Calculated properties

Ag3InSn2 in P6/mmm by PBEsol => atomic volume 23.0 Å3/atom
Hf2SnSiO8 in Imm2 by r2SCAN => atomic volume 11.2 Å3/atom
Ca2Nb2Ni11Pd in I4/mmm by SevenNet-0 (machine-learned potential) => min. optical phonon freq. at Γ (imag. as negative) 77.07 cm⁻¹
chalcopyrite zinc silicon arsenide, +2.4% uniaxial strain along [001] by B3LYP => calculated E_g 2.24 eV [measured: unstrained ZnSiAs2 (chalcopyrite, I-42d): band gap 1.7 eV (300 K, direct)]
TiMoMn4 in F-43m, -0.8% biaxial strain in the (001) plane by PBEsol (remark: doubtful: the average over energy may be far from the value at the Fermi level itself, and can even change the other way) => near-Fermi-level density of states (DOS, window half-width ≈ 0.2 eV) 1.579 states/eV per atom
TiSe2 (titanium diselenide) in R-3m, +2.4% biaxial strain in the (0001) plane, other dimensions held by r²SCAN+rVV10 => calculated E_g 0.00 eV [measured: unstrained TiSe2 (1T, normal state (1x1x1), P-3m1): band gap 0.07 eV (300 K, earlier equilibrium experiments)]
SrO3 in P-421m by PBEsol => elastic modulus C13 33.27 GPa, elastic modulus C33 157.1 GPa, elastic modulus C44 33.80 GPa, ν_H 0.264, polycrystalline longitudinal sound velocity 5.532 km/s, speed of sound (shear waves, polycrystal) 3.134 km/s
Mo2V2STe7 in P3m1, +0.5% uniaxial strain along [0001] by rev-vdW-DF2 => magnetization M 0.13 μB per atom
Na3ClI2 in Imm2 by N12-SX => calculated E_g 4.54 eV
Ag10Au2In3Bi in Pmmm by MACE-MPA-0 (machine-learned potential) => min. optical phonon freq. at Γ (imag. as negative) 33.64 cm⁻¹
Ag2CuSiTe4 in I-42m by MACE-MPA-0 (machine-learned potential) => atomic volume 29.8 Å3/atom
SnGe3STeSe2 in Pm, Pm order with 46% unlike pairs by PET-MAD-S 1.6 (machine-learned potential) => atomic volume 25.1 Å3/atom
NiCuAl in Imma, at 4.5 GPa by r²SCAN+rVV10+SOC => near-Fermi-level density of states (DOS, window half-width ≈ 0.2 eV) 0.470 states/eV per atom
RuO4 (ruthenium tetroxide) in C2/c by rev-vdW-DF2 => calculated min. direct gap 2.394 eV
Hf3ZrSb2As2 in P-3m1, P-3m1 order with 5% unlike pairs by PBEsol => near-Fermi-level density of states (DOS, window half-width ≈ 0.4 eV) 0.269 states/eV per atom, relative energy E_rel (reference: P3m1 ordering) 1.131 meV per atom
RbPbIBr2 in Cmc21 by HSE06 => atomic volume 40.2 Å3/atom